Computed values

crystal; space group; case; method; remark; result; experiment
BaSrCd2Sb4; P4mm; superlattice with a 1 + 1 repeat; PBEsol+D3(BJ); -; enthalpy of formation -0.64 eV atom⁻¹; -
Pb2CdS3; Immm; -; WC; -; computed energy gap 0.48 eV; -
TaCoNiAl; R-3m; 2 + 2 superlattice; r2SCAN; -; magnetic moment 0.34 μB per atom; -
HfZrGa2Sn4; Cmme; superlattice with a 2 + 2 repeat; PBEsol; -; enthalpy of formation -0.24 eV atom⁻¹; -
MnSnNi6; P4/mmm; superlattice with a 1 + 1 repeat; LDA; -; "electronic DOS in a window of about ±0.4 eV centered on the Fermi energy 1.085 states/eV per atom; degree of spin polarisation around EF 22.75 %; largest atomic spin magnetic moment 2.663 μB; magnetocrystalline anisotropy energy E_MCA (positive favors an easy axis) 0.017 meV per atom; volumetric magnetocrystalline anisotropy Kmc (positive for easy axis, negative for easy plane) 0.243 MJ/m³; mL (most magnetic element) 0.035 μB"; -
NiRuAl3; Cmmm; 1 + 1 superlattice; HSE06; -; electronic DOS in a window of about ±0.4 eV centered on the Fermi energy 0.330 states/eV per atom; -
Zr6CdIn; F4132; 2 + 2 superlattice; v2-sregTM; doubtful: the average over energy may be far from the value at the Fermi level itself, and can even change the other way; electronic DOS in a window of about ±0.4 eV centered on the Fermi energy 1.008 states/eV per atom; -
CaYSeS; P4/mmm; superlattice with a 1 + 1 repeat; PBEsol; -; enthalpy of formation -2.04 eV atom⁻¹; -
Rb2K2AgAuP2; Pm; superlattice with a 2 + 2 repeat; HSE06; -; computed energy gap 1.68 eV; -
NaAgCu2Zr2S6; Amm2; 1 + 1 superlattice; PET-OMAD-S (machine-learned potential); -; ω_max(Γ) of the simulation cell 328.9 1/cm; -
PbAt2; -; two-dimensional (2D) nanosheet, double layer, interlayer rotation 180°, At–At eclipsed across the interface; PBEsol; -; E_vac − E_VBM 5.73 eV; -
Hf4GaSn; P4/mcc; superlattice with a 1 + 1 repeat; LAK; -; electronic DOS in a window of about ±0.4 eV centered on the Fermi energy 0.656 states/eV per atom; -
MnRhZn2; P4/mmm; -; MACE-MPA-0 (machine-learned potential); -; atomic volume 14.0 A^3/atom; -
TiRu3Al2; Cmmm; -; r2SCAN; -; electronic DOS in a window of about ±0.4 eV centered on the Fermi energy 0.657 states/eV per atom; -
LaZr2Si; Cmcm; -; PBEsol; -; electronic DOS in a window of about ±0.4 eV centered on the Fermi energy 1.156 states/eV per atom; -
Lu2NiIrAl4; C2/m; superlattice with a 2 + 2 repeat; r2SCAN; -; atomic volume 17.5 A^3/atom; -
CuAl; Pm-3m; -; PBEsol; -; atomic volume 13.0 A^3/atom; CuAl (C2/m): volume 14.03 Å³/atom (diffraction)
RbKH2S2O6; P1; superlattice with a 1 + 1 repeat; HSE06+BSE; -; "electron–hole binding energy of the lowest direct excitonic state 2.303 eV; energy of the first bright exciton 4.384 eV; real part of the complex refractive index at 589 nm with excitonic effects 1.688"; -
VRuNiPt; Pmmm; -; PBEsol; -; electronic DOS in a window of about ±0.4 eV centered on the Fermi energy 0.968 states/eV per atom; -
Mg2SiGeO6; Amm2; superlattice with a 2 + 2 repeat; rigid-ion Morse (force field); -; bulk modulus B0 204 GPa; -
MoWAg2CuAl3; P4mm; superlattice with a 1 + 1 repeat; HSE06; -; atomic volume 15.2 A^3/atom; -
TaWCo8Cu2; P-4m2; 2 + 2 superlattice; r2SCAN; -; "optical reflectivity at a wavelength of 589 nm 58.95 %; index of refraction at 589 nm 3.220; k at 589 nm 3.683; index of refraction at 193 nm 0.989; k at 193 nm 2.195"; -
Ag2PbSe3; Cmc2_1; -; MACE-MPA-0 (machine-learned potential); -; "Voigt–Reuss–Hill shear modulus 6.55 GPa; isotropic Young's modulus in the Voigt–Reuss–Hill (VRH) scheme 18.68 GPa; ω_max(Γ) of the simulation cell 174.1 1/cm; Poisson's ratio (Hill) 0.426; polycrystalline P-wave velocity 2.873 km s⁻¹; transverse acoustic velocity vT in polycrystalline form 1.031 km s⁻¹"; -
Hf4C; Pm-3m; -; BEEF-vdW; -; atomic volume 19.0 A^3/atom; -